Computed values

r²SCAN+D4 run on AuRbH2I4 [I222] finished: calculated smallest direct gap = 2.778 eV
HISS+SOC run on cubic tungsten(VI) oxide, shear strain of +4.5% between the [001] and [110] directions finished: calculated smallest direct gap = 3.146 eV, strain energy per atom = 7.054 meV atom⁻¹, shearing stress (τ) = 3.776 GPa [measured: unstrained WO3 (P21/c): smallest direct gap 3.5 eV (direct optical gap, photoelectrochemical)]
AM05 run on strontium peroxide (SrO2) [Cmcm], (001)-plane biaxial strain: +2% finished: calculated smallest direct gap = 2.858 eV
GW (G0W0 from HSE06) run on tetradymite-type Sb2SeTe2, shear strain of +4.5% between the [1-100] and [0001] directions finished: calculated smallest direct gap = 0.366 eV [measured: unstrained Sb2SeTe2 (R-3m): band gap 0.34 eV (296 K, optical transmission)]
HSE run on Sc2Te3 [P21/m] finished: calculated smallest direct gap = 1.043 eV
HSE run on MgZnIn2F6 [Fm-3m] finished: calculated smallest direct gap = 3.652 eV, harmonic mean of the directional hole effective masses = 1.375 m_e
TM run on AgSeO3 [P21/m], +4.5% biaxial strain in the (001) plane, other dimensions held finished: calculated smallest direct gap = 1.088 eV
r²SCAN run on MgAgNaSiTe4 [I-4] finished: calculated smallest direct gap = 2.080 eV
RS-DDH run on TiCs2Se3 [Cmcm], +2% equibiaxial strain in (010), other strain components zero finished: calculated smallest direct gap = 2.512 eV
v2-sregTM run on Ti2N2O [I4/mmm], in the Zr2N2O lattice finished: calculated smallest direct gap = 1.229 eV
OFR2 run on Zn2SrCs2Se3S [Cm] finished: calculated smallest direct gap = 1.932 eV
rSCAN run on AuScS2 [R3m] finished: calculated smallest direct gap = 1.737 eV
r²SCAN+D3(BJ) run on GaSiP [R3m] finished: calculated smallest direct gap = 1.647 eV
r²SCAN run on Sc2Ba3S6 [I4/mmm], in the Ba3Lu2S6 lattice finished: calculated smallest direct gap = 1.584 eV
LDA run on In2Ga2AlP5 [R3m] finished: calculated smallest direct gap = 0.816 eV
DD-PBE0 run on ZrTiO4 [C2], +3% biaxial strain in the (001) plane, other dimensions held finished: calculated smallest direct gap = 5.330 eV [measured: unstrained ZrTiO4 (alloy, Pbcn): band gap 3.65 eV (diffuse reflectance at room temperature)]
rVV10 run on InBi3S6 [R3m], (0001)-plane biaxial strain: +3% finished: calculated smallest direct gap = 0.431 eV
PBE0-1/3 run on W3Te5Se [Cm] finished: calculated smallest direct gap = 2.502 eV
r²SCAN run on GaZn2AgTe4 [I-42m] finished: calculated smallest direct gap = 1.207 eV
HSE run on TlHGeF6 [P1] finished: calculated smallest direct gap = 6.415 eV
GW (G0W0 from HSE06) run on Bi2WO6 [Aea2], -2.25% uniaxial strain along [010] finished: calculated smallest direct gap = 3.737 eV
HSEsol run on ordered Mg0.5Cd0.5Se [P-4m2] finished: calculated smallest direct gap = 2.327 eV
evGW0@PBEsol run on ScRbO2 [P63/mmc], pressurized to 6 GPa finished: calculated smallest direct gap = 6.381 eV
AM05 run on CuNa2CsO2 [I4/mmm] finished: calculated smallest direct gap = 2.246 eV